Q: What does GGA-PBEsol give for Ga2AsBi in P3m1?
A: The formation energy is -0.07 eV/atom.

Q: What does GGA-PBE give for ecandrewsite (TiZnO3) (under biaxial strain of +2.4% in the (11-20) plane)?
A: The energy relative to the unstrained cell is 9.643 meV/atom and the mean in-plane stress, positive in tension is 5.817 GPa.

Task: estimate the CHGNet 0.3.0 (machine-learned potential) result for cubic Laves phase Al2La.
Answer: longitudinal speed of sound in a polycrystal 4.066 km/s, transverse speed of sound in a polycrystal 1.577 km/s and elastic Debye temperature 188.6 K
Experimentally, it has a Debye temperature of 352 K (calorimetric, low-temperature heat capacity).

Task: estimate the r²SCAN result for AgCo in R-3m (magnetic ordering: ferromagnetic).
Answer: calculated band gap 0.00 eV

Task: estimate the r2SCAN+D4 result for cubic perovskite CuLaO3 (initialized in Pm-3m symmetry) (remark: doubtful: it includes the strain energy of another functional's geometry).
Answer: energy relative to the R-3c structure 16.34 meV/atom

Q: What does GGA-PBEsol give for Ga4CdZnO8 in F-43m?
A: The density is 6.316 g/cm³, the mean distance to the nearest neighbour is 2.005 Å, the lattice constant a is 8.504 Å and the mean distance from the Ga site to its 6 nearest neighbours is 2.008 Å.

Q: What does GGA-PBE give for alpha-quartz SiO2 in P3121 (-1.5% biaxial strain in the (0001) plane)?
A: The electron effective mass is 0.49 m_e.
As measured, SiO2 (amorphous) has an electron mass of 0.5 m_e (film, tunnelling effective mass, thermally grown thin oxide, Fowler-Nordheim tunnelling).

Task: estimate the LDA result for Ge2SiN4 in P21/m (under biaxial strain of +1.6% in the (001) plane).
Answer: lattice constant a 7.959 Å, lattice constant b 3.053 Å, lattice constant c 7.822 Å, density 4.640 g/cm³, mean distance to the nearest neighbour 1.777 Å and shortest distance from Ge to its first shell of neighbours 1.825 Å